First-principles data

wolframite-type InVO4 by PET-OMat-S (machine-learned potential) => volume per atom 11.5 Å³ per atom; vs experiment: InVO4 (Cmcm): volume 13.53 Å³/atom (diffraction)
SrO2 [C2/c], under 5 GPa pressure by GGA-PBEsol => volume per atom 13.1 Å³ per atom; vs experiment: SrO2 (I4/mmm) at ambient pressure: volume 13.76 Å³/atom (diffraction)
Cs3Nb2BiO9 [P-3m1] by MACE-MPA-0 (machine-learned potential) => volume per atom 15.8 Å³ per atom
ordered Sn0.75Ge0.25O2 [R-3] by optB88-vdW => volume per atom 11.2 Å³ per atom
Ti3Pb [Cmcm] by HISS => volume per atom 18.0 Å³ per atom
GaAl3N3As [P3m1] by r²SCAN => volume per atom 13.2 Å³ per atom
AuRhCu2 [P4/mmm] by DFT-LDA (remark: doubtful: it relaxed to a cell whose proportions differ from the given one's by over 8%) => volume per atom 13.0 Å³ per atom
WPtS3Se [Cm] by optB88-vdW => volume per atom 20.4 Å³ per atom
CsKLi2O2 [Cm] by r2SCAN+D3(BJ) => volume per atom 17.4 Å³ per atom
Ni5Al [Cmmm], -1.5% uniaxial strain parallel to [001] by EAM (force field) => volume per atom 10.9 Å³ per atom
ordered Mo1.5W1.5Pt [R32] by HSE => volume per atom 15.4 Å³ per atom
Cs2TiSe3 [Cmcm] by r²SCAN => volume per atom 35.4 Å³ per atom
Hf6Al3C2N [C2/m] by r²SCAN => volume per atom 16.2 Å³ per atom
SrCa3Ag8 [Cm] by SevenNet-l3i5 (machine-learned potential) => volume per atom 24.6 Å³ per atom
ordered Sn0.5Si0.125Ge0.375 [Cm], +0.5% uniaxial strain parallel to [001] by r²SCAN => volume per atom 28.4 Å³ per atom
Pb3S2Se [I4/mmm], under 1 GPa pressure by MACE-MPA-0 (machine-learned potential) => volume per atom 27.7 Å³ per atom
Mg2AlNbO6 [Fm-3m] by HSE => volume per atom 10.7 Å³ per atom
NaHf2N3 [P-3m1], ε_biax = +1% in the (0001) plane by HSE => volume per atom 12.8 Å³ per atom
Ga5Al2P3Sb4 [R3m], at 6 GPa by PBE0 => volume per atom 23.2 Å³ per atom
SnZrI6 [R-3] by r2SCAN+D3(BJ) => volume per atom 39.8 Å³ per atom
AlCu [Cmmm] by r²SCAN => volume per atom 14.9 Å³ per atom; vs experiment: AlCu (C2/m): volume 14.03 Å³/atom (diffraction)
Mo2B3 [Imm2] by SevenNet-l3i5 (machine-learned potential) => volume per atom 9.9 Å³ per atom
HfZr2S6 [C2/m] by HSE06+D3(BJ) => volume per atom 21.3 Å³ per atom
Mg3Hf2 [R-3m] by TM => volume per atom 22.1 Å³ per atom